Ge₃N₈Si₃ (space group #146), -3% strain applied along the [0001] axis; HSE06; theoretical minimum direct band gap 4.844 eV; strain energy per atom 14.38 meV atom⁻¹; uniaxial tensile stress (negative in compression) -14.68 GPa
AlBa₂GeP (space group #11), with the lattice vectors of Ba₂AlSnP; HSE06; theoretical minimum direct band gap 0.851 eV
C₂H₆N₁₀O₂ (space group #2), pressurized to 4 GPa; PET-OMat-S+D3(BJ) (machine-learned potential) (remark: without LO-TO splitting); highest-frequency Γ mode without LO–TO splitting 3050 cm⁻¹
BaCoO₆Ta (space group #149); LDA; theoretical bandgap 0.0 eV
Mo₂Se₆Ti (space group #156), [11̄00]–[112̄0] shear strain: +5.4%; rev-vdW-DF2 (remark: doubtful: the average over energy may be far from the value at the Fermi level itself, and can even change the other way); N(E) within ~0.2 eV of EF 0.194 states/eV per atom
Sr2Sc2O5 (space group P4/mmm), -2% uniaxial strain along [100]; LDA (remark: doubtful); directionally averaged hole effective mass (harmonic mean) 1.163 m_e
CdSbS2Cl (space group C2/m); r2SCAN; directionally averaged hole effective mass (harmonic mean) 1.092 m_e; G_Hill 19.38 GPa; VRH Young's modulus 48.60 GPa; Poisson's ratio νH in the Hill approximation 0.254; polycrystalline longitudinal elastic wave velocity vl 3.588 km/s
rock-salt HfN (space group Fm-3m), +2.4% uniaxial strain along [111]; r2SCAN; atomic volume 12 Å3/atom; vs measured: unstrained HfN (Fm-3m): volume = 11.53 Å³/atom (diffraction)
InSnO3 (space group P-31m), -2.4% biaxial strain in the (0001) plane; PBEsol+D3; theoretical bandgap 1.0 eV
TaS2 (space group R-3m); HSE06+D3(BJ); N(E) within ~0.2 eV of EF 0.384 states/eV per atom; mean carrier speed at the Fermi energy 6.774 10⁵ m/s
HgMg₃S₃Te (space group #156); HSE06; theoretical bandgap 1.0 eV
C₃Hf₂Mo₂ (space group #160); r2SCAN; atomic volume 13 Å3/atom